triclinic C₆H₅AsN₂S₂ (P1̄, no. 2) | r2SCAN+rVV10 | average electron effective mass 2.60 m₀
Li3CeTe3 (R-3) | r2SCAN+rVV10 shifted to the HSE06 gap | direct absorption onset at α = 1 μm⁻¹ 3.64 eV | calculated absorption onset energy minus bandgap 1.03 eV | direct absorption onset at α = 10 μm⁻¹ 4.16 eV | absorption coefficient at 589 nm from direct transitions 0.00 per μm | ideal solar cell efficiency for a 0.5 μm thick absorber with direct absorption only 0.7 %
monoclinic AgB₂PO₆ (C2/c, no. 15) | r2SCAN+rVV10 shifted to the HSE06 gap | static refractive index n(0) 1.70 | optical permittivity ε_opt 2.90 | n(589 nm) 1.72 | Δn (long-wavelength limit) 0.049 | refractive-index anisotropy at 589 nm 0.053 | Abbe value 51
rhombohedral C₁₂H₂₅Cl₃CuN₄ (R3, no. 146) | r2SCAN+rVV10 | volume per atom 8 A^3/atom [experiment: volume 8.82 Å³/atom (293 K, diffraction)]
tetragonal BaPtGeSi₂ (I4mm, no. 107) | r²SCAN | rigidity modulus 53.0 GPa | Young's modulus E 132 GPa | Poisson's ratio σ 0.25 | ρ 7.49 g/cm^3 | bulk modulus under hydrostatic loading 87.7 GPa | universal elastic anisotropy (A_U) 0.05
orthorhombic Zr₂IrPt₅ (Pbam, no. 55) | r²SCAN | electron occupation of the 4d subshell per zirconium atom 2.9 | zirconium 4d band centre (filled states only, Fermi level at zero) -3.78 eV | electron occupation of the 5d subshell per iridium atom 8.0 | iridium 5d band centre (filled states only, Fermi level at zero) -2.94 eV | electron occupation of the 5d subshell per platinum atom 8.9 | platinum 5d band centre (filled states only, Fermi level at zero) -3.77 eV
rhombohedral Ta₂RhC (R3̄m, no. 166) | r²SCAN | density of electronic states at ε_F 0.43 per eV per atom
tetragonal CaIrPdGe₂ (I4̄m2, no. 119) | r²SCAN | mean Bader effective charge Q_B of Ca 1.44 e | mean Bader effective charge Q_B of Ir -0.94 e | mean Bader effective charge Q_B of Pd -0.50 e | mean Bader effective charge Q_B of Ge 0.00 e
tetragonal CoCu₃Be₄ (P4/mmm, no. 123) | r²SCAN | real permittivity ε′ at 633 nm -15 | imaginary part of the dielectric function at 633 nm 13
tetragonal Ti₄Co₅In (P4/mmm, no. 123) | r²SCAN | d(log moment)/d(log volume) 1.87 | bulk modulus under hydrostatic loading 152 GPa
Rh2Ga9 (P21/c) | r²SCAN | PDOS(E_F) of rhodium 4d orbitals per eV per atom of Rh 0.19 | PDOS(E_F) of gallium 4s orbitals per eV per atom of Ga 0.049 | PDOS(E_F) of gallium 4p orbitals per eV per atom of Ga 0.17
SrCa2LaCo (P4/mmm) | r²SCAN | plasma energy 2.35 eV | RMS Fermi velocity 3.81 ×10⁵ m/s | product of electrical resistivity ρ and carrier mean free path λ 35.7 ×10⁻¹⁶ Ω m² | smallest principal plasma frequency 1.98 eV | ω_p,max 2.96 eV | ρλ along the most favorable axis 22.6 ×10⁻¹⁶ Ω m²